Simulation summary

In experiments on NbN (Fm-3m), the volume is 10.50 Å³/atom (diffraction).
Task: estimate the revTPSS result for zinc-blende NbN (F-43m).
Answer: mean atomic volume 13.6 Å³/atom

Task: estimate the GFN1-xTB (tight binding) result for WMoS4 (P-6m2) (+1.5% biaxial strain in the (0001) plane) (remark: doubtful: it relaxed to a cell whose proportions differ from the given one's by over 8%).
Answer: mean atomic volume 17.7 Å³/atom

Task: estimate the PET-OMAD-S+D3(BJ) (machine-learned potential) result for CuAu-ordered In0.5Ga0.5Sb (P-4m2, tetragonal).
Answer: mean atomic volume 30.3 Å³/atom

Task: estimate the DFT (LDA) result for B2AsSb (P-4m2).
Answer: mean atomic volume 15.4 Å³/atom

In experiments on unstrained TiAl2 (Cmmm), the volume is 16.09 Å³/atom (diffraction).
Q: What does DFT (LDA) give for ZrGa2-type TiAl2 (+1.5% biaxial strain in the (001) plane)?
A: The mean atomic volume is 15.4 Å³/atom.

Q: What does DFT-PBEsol give for K2Be2AsSb (P-6m2)?
A: The mean atomic volume is 24.8 Å³/atom.

Q: What does DFT-PBEsol give for ordered W0.8Mo0.2 (C2/m, monoclinic)?
A: The mean atomic volume is 15.7 Å³/atom.

Q: What does DFT (LDA) give for PbGePAs (R3m, rhombohedral)?
A: The mean atomic volume is 27.7 Å³/atom.

Task: estimate the DFT-r2SCAN result for TaTiN (P4/nmm) (-1% biaxial strain in the (100) plane).
Answer: mean atomic volume 12.4 Å³/atom

Experimentally, unstrained SiO2 (P63/mmc) has a volume of 15.23 Å³/atom (diffraction).
Task: estimate the non-SCC DFTB (tight binding) result for β-tridymite SiO2 (-1% biaxial strain in the (0001) plane).
Answer: mean atomic volume 16.0 Å³/atom

Task: estimate the Stillinger-Weber (force field) result for ordered CdS0.5Te0.5 (P-4m2, tetragonal).
Answer: mean atomic volume 29.1 Å³/atom

Q: What does DFT-PBE give for ordered In0.5Ga0.25Al0.25Sb (Fmm2, orthorhombic)?
A: The mean atomic volume is 33.2 Å³/atom.